We ran DFT (LDA) on carbon-site hydrogen (H_C) in Nb₄CN₃ [Cmm2, #35] (1 in 4) (remark: doubtful: the average over energy may be far from the value at the Fermi level itself, and can even change the other way) and found that its near-Fermi-level density of states (DOS, window half-width ≈ 0.4 eV) is 0.327 states/eV per atom.
Experiment gives LaTaO4 (Cmc21) a = 3.935, b = 14.757, c = 5.633 Å (diffraction, on the paper's own axes). When orthorhombic lanthanum tantalate is calculated with DFT-r2SCAN, the lattice parameter a is 3.956 Å, the unit-cell edge length b is 14.73 Å and the cell parameter along the c axis is 5.646 Å.
We ran r2SCAN+D3(BJ) on a neutral yttrium-site vacancy (V_Y) in AuCu3-type In₃Y [Pm3̄m, #221] (32-atom cell) and found that its near-Fermi-level density of states (DOS, window half-width ≈ 0.4 eV) is 0.426 states/eV per atom.
When a (1 0 0) slab of GaIn₂P₃ [I4̄m2, #119] (8.1 Å film) is calculated with DFT (LDA), the electron affinity χ is 4.29 eV.
Experiment gives LaNbO4 (C2/c) a = 5.558, b = 11.529, c = 5.201 Å (monoclinic fergusonite, 300 K, I2/a setting, powder XRD, on the paper's own axes) and a density of 5.906 g/cm³ (monoclinic, powder, X-ray density, XRD unit cell). We ran DFT-PBEsol on fergusonite lanthanum niobate and found that its lattice parameter a is 7.248 Å, its unit-cell edge length b is 11.43 Å, its cell parameter along the c axis is 5.158 Å, its crystallographic density Dx is 6.022 g/cm3, its avg. NN distance rNN is 1.974 Å and its conventional unit cell angle β is 130.2 deg.
We ran LAK on a nanosheet of CdCl2-type cobalt(II) chloride (4 layers) and found that its electron affinity χ is 5.27 eV.
When a (112̄0) slab of GeSi₃C₃Sn [R3m, #160] (6.7 Å film) is calculated with DFT (LDA) (remark: doubtful: it includes the strain energy of another functional's geometry), the E_surf is 1.35 J m-2.
We ran DFT-r2SCAN on antimony-site lead (Pb_Sb) (4-fold site) in Pd₂LaSb₂ [P4/nmm, #129] (12.5% Pb) and found that its lattice parameter a is 4.653 Å, its cell parameter along the c axis is 10.68 Å, its mean dopant-site bond length (CN = 4) is 2.765 Å and its volume change per atom is 0.584 %.
We ran PBE+D4 on MgCaH₄ [P2₁/m, #11] (remark: doubtful: it includes the strain energy of another functional's geometry) and found that its ΔEf is -0.42 eV/atom.
When a nanosheet of 2H-WSSe [P6₃mc, #186] (1 layer) is calculated with PBE+D3(BJ) (remark: doubtful), the electron affinity χ is 3.24 eV.
Measurements on GaSb (F-43m) find a longitudinal speed of sound of 4.3 km/s, a transverse speed of sound of 2.52 km/s and a Debye temperature of 267 K (sphalerite, 298 K). We ran PET-OMat-S (machine-learned potential) on zincblende gallium antimonide and found that its polycrystalline P-wave velocity is 4.023 km s⁻¹, its shear sound speed (polycrystalline) is 2.382 km s⁻¹ and its Debye temperature from elastic constants is 252.8 K.
When the (010) surface of PdNiGe2 [P21/m] (7.0 Å film) is calculated with DFT (LDA) (remark: doubtful: it includes the strain energy of another functional's geometry), the E_surf is 1.62 J m-2.
When SnSi5C4Ge2 [P3m1] is calculated with DFT-PBEsol, the lattice parameter a is 3.362 Å and the cell parameter along the c axis is 17.36 Å.
We ran DFT-PBEsol on the (101) surface of L10 PdPt [P4/mmm] (6.7 Å film) and found that its near-Fermi-level density of states (DOS, window half-width ≈ 0.2 eV) is 2.111 states/eV per atom.
We ran vdW-DF-C09 on a thin (001)-oriented layer of Cu₃Ni₂ (about 12 Å thick ({110} on the underlying cubic axes), with Rh for the outermost Cu) and found that its net magnetic moment μ is 0.21 μB per atom.
We ran SevenNet-0+D3(BJ) (machine-learned potential) on Ga₃InSe₂S₂ [Pm, #6] and found that its Voigt–Reuss–Hill shear modulus is 13.43 GPa and its E_VRH is 34.94 GPa.